DFT results

## Mn3Al2Si3O12 garnet
optB88-vdW results
isotropic shear modulus: 84.7 GPa
polycrystalline Young's modulus E: 217 GPa
Poisson's ratio (polycrystalline average): 0.282
single-crystal elastic constant C11: 285 GPa
single-crystal elastic constant C12: 107 GPa
single-crystal elastic constant C13: 107 GPa
measured: shear modulus = 93.35 GPa (garnet, 298 K, Hill average from single-crystal constants, resonance), Poisson's ratio = 0.274 (garnet, 298 K, Hill average from single-crystal constants, resonance), C11 = 309.5 GPa (spessartite, garnet, single crystal, 298 K, 95 mol% spessartite), C12 = 114 GPa (295 K, Brillouin scattering)

## CuInTe2 in I-42d
r2SCAN+rVV10, corrected for spin-orbit coupling results
enthalpy of formation: -0.3 eV per atom
measured: formation enthalpy = -107.1 kJ/mol

## ReCl3 in R-3m
PBEsol results
remark: it relaxed far from the starting structure
volume per atom: 29 Å^3/atom
measured: volume = 26.13 Å³/atom (diffraction)

## SbO2 in Pna21
PBE0 results
enthalpy of formation: -1.4 eV per atom
measured: formation enthalpy = -214 kcal/mol for Sb2O4, or -1.55 eV/atom (orthorhombic, 298 K)

## LiMnPO4 in Pnma
r2SCAN0 results
m_spin(Mn): 4.28 μ_B
measured: ordered moment = 4.29 μB (for Mn)

## MgTa2O6 in P42/mnm
BLYP results
enthalpy of formation: -3.0 eV per atom

## NbSe3 in P21/m
revTPSS results
lattice parameter along the a axis: 10.238 Å
b: 3.468 Å
c-axis length: 15.710 Å
crystallographic angle β: 109.28 deg

## Mn3Sn in P63/mmc
BEEF-vdW results
volume per atom: 15 Å^3/atom
measured: volume = 15.77 Å³/atom (diffraction)

## rocksalt VN in Fm-3m
optB86b-vdW results
bulk modulus B0: 331 GPa
measured: VN (B1, Fm-3m): bulk modulus = 268 GPa (film on MgO substrate)

## KBO2 in R-3c
BEEF-vdW results
enthalpy of formation: -2.3 eV per atom
measured: formation enthalpy = -994.96 kJ/mol (298 K)

## calcite-type FeBO3 in R-3c
rev-vdW-DF2 results
volume per atom: 9 Å^3/atom
measured: volume = 8.95 Å³/atom (diffraction)

## orthorhombic LaFeO3, using the r2SCAN+U-optimized structure
TASK results
calculated band gap: 2.5 eV